{"compound": "Pt4Ni2Pd3", "space_group": "Immm", "method": "PBEsol", "total magnetic moment per atom [μB/atom]": 0.36}
{"compound": "ordered In₀.₇₅Ga₀.₂₅Se", "space_group": "P3m1, No. 156", "method": "r2SCAN+D3(BJ)", "volume [Å3/atom]": 28.3}
{"compound": "Co₂P", "space_group": "I4/mmm, No. 139", "method": "r2SCAN", "shear modulus (VRH average) [GPa]": 122.0, "modulus of elasticity (Hill average) [GPa]": 313.5, "Poisson's ratio (Voigt–Reuss–Hill average)": 0.285, "polycrystalline longitudinal elastic wave velocity v_l [km s⁻¹]": 7.393, "polycrystalline transverse sound velocity [km s⁻¹]": 4.053, "Debye temperature Θ_D from the average sound velocity [K]": 603.2}
{"compound": "GaAu₂Mg", "space_group": "Fm3̄m, No. 225", "method": "PET-OMat-S (machine-learned potential)", "volume [Å3/atom]": 17.7, "experiment": "GaAu2Mg (P63/mmc): volume = 17.91 Å³/atom (297 K, diffraction)"}
{"compound": "TeAsI", "space_group": "P3m1, No. 156", "method": "PBEsol+D3(BJ)", "volume [Å3/atom]": 28.7}
{"compound": "Cu₅Ag₃", "space_group": "Cm, No. 8", "method": "PBEsol", "average DOS within approximately ±0.2 eV of the Fermi level [states/eV per atom]": 0.279}
{"compound": "BiIn₂Cu", "space_group": "R3m, No. 160", "system": "at 6 GPa", "method": "WC", "calculated electronic band gap [eV]": 0.00}
{"compound": "Ba5Ga5Cd", "space_group": "P-6m2", "method": "PET-OMAD-S (machine-learned potential)", "K_0 [GPa]": 26}
{"compound": "In₃B₃PSb₅", "space_group": "Pmm2, No. 25", "method": "PET-MAD-S 1.6 (machine-learned potential)", "wavenumber of the lowest-lying optical phonon at the Brillouin zone centre (negative if imaginary) [cm^-1]": -214.9}
{"compound": "AsPTe3", "space_group": "C2/m", "method": "rVV10", "K_0 [GPa]": 39}
{"compound": "AlSr₂BaO₄F", "space_group": "I4/mcm, No. 140", "system": "-1.6% biaxial strain in the (110) plane", "method": "HSE06+BSE", "E_b (lowest direct exciton) [eV]": 0.726, "n(589 nm) with excitonic effects": 1.911}
{"compound": "ordered Mg₀.₂₅Cd₀.₇₅Se₀.₂₅Te₀.₇₅", "space_group": "Cm, No. 8", "method": "HSE06", "E_form [eV per atom]": -0.75}
{"compound": "ordered Mo₀.₅W₀.₅Al₅", "space_group": "P312, No. 149", "method": "PBEsol", "K_0 [GPa]": 130}
{"compound": "Ca2AlCrF10", "space_group": "P-1", "system": "at 6 GPa", "method": "r2SCAN", "volume [Å3/atom]": 11.6}
{"compound": "Pt₃TiHf₄", "space_group": "Cmmm, No. 65", "system": "on the lattice of Ta4TiPt3", "method": "r2SCAN", "average DOS within approximately ±0.2 eV of the Fermi level [states/eV per atom]": 0.826}
{"compound": "ordered ZnSe₀.₂₅S₀.₂₅Te₀.₅", "space_group": "Aem2, No. 39", "method": "r2SCAN", "volume [Å3/atom]": 24.6}